Calculated properties

Ag1 Ba12 Lu22 O48 Sc1 (#6) / r2SCAN / volume 14.9 Å³ per atom
OsSi2 (Cmce) / r2SCAN / volume 14.1 Å³ per atom
B3 O6 Y1 (#15) / r2SCAN / volume 9.7 Å³ per atom
As1 Te2 (#5) / r2SCAN+rVV10 / volume 31.7 Å³ per atom
Li3Mo6Te8 (P1), no spin / r2SCAN+rVV10 / volume 23.2 Å³ per atom
H2 O6 V2 Zn1 (#62) / r2SCAN+U / volume 9.4 Å³ per atom
H2 O3 Sr4 (#166) / r2SCAN / volume 16.4 Å³ per atom
Cu1 Ir15 (#229), NM calculation / r2SCAN / volume 14.1 Å³ per atom
HfW2O6 (Pnma) / r2SCAN / volume 12.0 Å³ per atom
beta-HgCrO₄ / r2SCAN / volume 15.0 Å³ per atom
ordered NbFeGe₀.₅Si₀.₅ (#26) / r2SCAN / volume 14.3 Å³ per atom
Gd1 Li2 Nb20 O32 Sc1 (#1) / r2SCAN / volume 12.9 Å³ per atom
Ag2 B1 Pt3 (#63) / r2SCAN+D4 / volume 14.4 Å³ per atom
Al3 Rb1 Sb2 Te2 (#119) / r2SCAN+rVV10 / volume 31.9 Å³ per atom
O8 Tl1 V3 (#11) / r2SCAN / volume 13.7 Å³ per atom; vs observed: volume = 13.55 Å³/atom (diffraction)
Ag1 Au1 Pt4 (#8) / r2SCAN / volume 15.9 Å³ per atom